Benchmark for C9H8Br2O3 (P21)

### Volume
| source | value | notes |
|---|---|---|
| r2SCAN+rVV10 | 10.76 Å³/atom | calculated |
| expt. | 11.20 Å³/atom | 100 K, diffraction |